CsCl-type ruthenium monosilicide (No. 221), uniaxially strained by -2.4% along [111]
functional: PET-OMAD-S (machine-learned potential)
lowest ω_opt(Γ) (< 0 if imaginary): 220.4 1/cm

ramsdellite-type titanium dioxide, at 5 GPa
functional: HSE06
lowest ω_opt(Γ) (< 0 if imaginary): 73.45 1/cm

NaLiCdTiO4 (I-4)
functional: RPA@r2SCAN
remark: doubtful: the cell and its end members may not have kept one structure
enthalpy of mixing ΔH_mix from the I4̄ end members Na₂CdTiO₄ and Li₂CdTiO₄: -3.188 meV per atom

rhombohedral barium titanate, uniaxially strained by -0.8% along [11̄00]
functional: PBEsol
E(ε) − E(0): 0.552 meV per atom
uniaxial tensile stress (negative in compression): -1.587 GPa

KCdSbBr5Cl (P1)
functional: PET-OMAD-S (machine-learned potential)
ΔHf: -1.1 eV per atom

SrLuAgSe3 (Cmcm), on the lattice of SrLaAgSe3
functional: r2SCAN
remark: without LO-TO splitting
maximum zone-center phonon frequency (no LO-TO splitting): 171 1/cm

MnRhPtAl (F-43m)
functional: MACE-MPA-0 (machine-learned potential)
V/N: 14 Å³/atom

LaZnSbN (R3m), on the lattice of LaZnAsN
functional: BLYP
density of states within about 0.2 eV of the Fermi energy: 0.437 states/eV per atom
mean Fermi velocity ⟨vF⟩: 4.477 10⁵ m/s

AuLaO₂ (No. 166)
functional: r2SCAN
remark: without LO-TO splitting
maximum zone-center phonon frequency (no LO-TO splitting): 638 1/cm

Y₄ScN₅ (No. 87)
functional: r2SCAN
ΔHf: -2.0 eV per atom

FeRuSrB₂ (No. 119)
functional: HSE06
magnetic moment per atom: 0.4 μ_B/atom

Sn₃HfS₇Se (No. 156)
functional: DD-RSH-CAM
computed bandgap energy: 1.8 eV

InCsBr₃ (No. 44)
functional: r2SCAN+rVV10
remark: doubtful: it includes the strain energy of another functional's geometry
ΔHf: -1.6 eV per atom

Cd2Zr3O8 (C2/m), -2.4% uniaxial strain along [001]
functional: HISS+SOC
computed Eg^dir: 5.959 eV

TaW2Si6 (C222)
functional: PBEsol
Debye characteristic temperature from elastic data: 563.7 K

YLuTi2N2O4 (C2)
functional: r2SCAN+D3(BJ)-ATM
ΔHf: -3.0 eV per atom

ZnAgBaAs₂ (No. 119)
functional: LDA
remark: doubtful: it includes the strain energy of another functional's geometry
ΔHf: -0.5 eV per atom

CoMn (No. 51)
functional: PBEsol
remark: without LO-TO splitting
maximum zone-center phonon frequency (no LO-TO splitting): 322 1/cm

cesium tetrafluoroaluminate (CsAlF₄) (No. 123)
functional: optB88-vdW
V/N: 15 Å³/atom
expt.: CsAlF4 (P-62m): volume 16.12 Å³/atom (diffraction)

Co₄Al₃Ti (No. 229)
functional: HSE06
incompressibility: 205 GPa

AlMgAgTe₃ (No. 8)
functional: SevenNet-l3i5 (machine-learned potential)
ΔHf: -0.5 eV per atom

Fe₂CdSiP (No. 107)
functional: PBEsol+DMFT
largest persistent d-electron local moment in the paramagnet: 0.265 Bohr magnetons
largest instantaneous d-shell moment m_inst: 1.675 Bohr magnetons
quasiparticle mass renormalization: 1.353

ZnSr₃N₂O (No. 123)
functional: revTPSS
hole effective mass mh* harmonically averaged over directions: 0.645 m_e

ordered ZrS₀.₅Se₀.₅Te (No. 156), fixed Mo₂SSeTe₂ cell
functional: rVV10
density of states within about 0.2 eV of the Fermi energy: 0.896 states/eV per atom

GaAgMg₂Te₄ (No. 121)
functional: HISS
effective mass of electrons: 0.17 m_e

Ga6N3PAs2 (P31m)
functional: PET-OMAD-S (machine-learned potential)
incompressibility: 98 GPa

ordered LiCdP₀.₅Sb₀.₅ (No. 160)
functional: PBEsol0
computed bandgap energy: 0.9 eV

IrTaCa (No. 129), fixed CaHfIr cell
functional: rSCAN
computed bandgap energy: 0.0 eV

AuKRbAs (No. 11)
functional: r2SCAN+D3(BJ)-ATM
lowest ω_opt(Γ) (< 0 if imaginary): 44.66 1/cm

GaAlB2As2P2 (Pm)
functional: PBEsol
polycrystalline shear modulus in the Voigt-Reuss-Hill approximation: 67.59 GPa
polycrystalline Young's modulus (Hill): 165.4 GPa
maximum zone-centre vibrational frequency of the computational cell: 680.3 1/cm
enthalpy of mixing ΔH_mix from the Pm end members GaAlB₂P₄ and GaAlB₂As₄: 11.05 meV per atom
Poisson's ratio (Voigt–Reuss–Hill average): 0.224
HV (empirical estimate): 10.21 GPa

RbKO (F-43m)
functional: MVS
effective mass of electrons: 0.41 m_e

NiMo3Se8 (R-3)
functional: v2-sregTM
remark: doubtful
density of states within about 0.4 eV of the Fermi energy: 0.328 states/eV per atom
spin polarization near EF: -51.09 %
largest atomic spin magnetic moment: 1.713 Bohr magnetons